Simulation summary

Within SCAN, Mo4S5Se3 (space group P3m1) (-2.4% biaxial strain in the (0001) plane) is found to have a calculated lowest direct band-gap energy E_dir of 1.560 eV.
Within PBE0@PBE, an ultrathin sheet of S3SeW2 is found to have a calculated lowest direct band-gap energy E_dir of 3.090 eV.
GeTi (space group No. 216) (constrained to the SnGe lattice) was studied in hybrid DFT (HSE06), where its calculated lowest direct band-gap energy E_dir equals 0.909 eV.
Hf3PtS3Se5 (space group No. 156) was studied in HSE03, where its calculated lowest direct band-gap energy E_dir equals 1.409 eV.
AlB3N2P2 (space group No. 156) was studied in hybrid DFT (HSE06), where its calculated lowest direct band-gap energy E_dir equals 1.663 eV.
Within DFT-PBE, Al4MgO8Zn (space group No. 8) (+1.5% equibiaxial strain in (001), other strain components zero) is found to have a calculated lowest direct band-gap energy E_dir of 3.103 eV.
O2Ti-B (+1.5% biaxial strain parallel to (001)) was studied in DFT (LDA), where its calculated lowest direct band-gap energy E_dir equals 2.924 eV. Experimentally, unstrained O2Ti (anatase, I41/amd) has a smallest direct gap of 3.5 eV.
zinc-blende SiGe (space group F-43m) (-1.5% biaxial strain in the (001) plane) was studied in GW (G₀W₀@PBE), where its calculated lowest direct band-gap energy E_dir equals 2.602 eV.
Al2GeO4F2 (space group Pnma) was studied in r²SCAN+rVV10, where its calculated lowest direct band-gap energy E_dir equals 5.191 eV.
SnSi5Ge6 (space group C2) (-1% biaxial strain in the (010) plane) was studied in DFT-PBE, where its calculated lowest direct band-gap energy E_dir equals 0.523 eV.
Within HSE06+D3(BJ)-ATM, ZnTe (space group P63mc) is found to have a calculated lowest direct band-gap energy E_dir of 2.080 eV. Experiment gives ZnTe (F-43m) a band gap of 2.26 eV.
Na2NbO6Ta (space group No. 25) was studied in HSE06@PBE, where its calculated lowest direct band-gap energy E_dir equals 4.070 eV.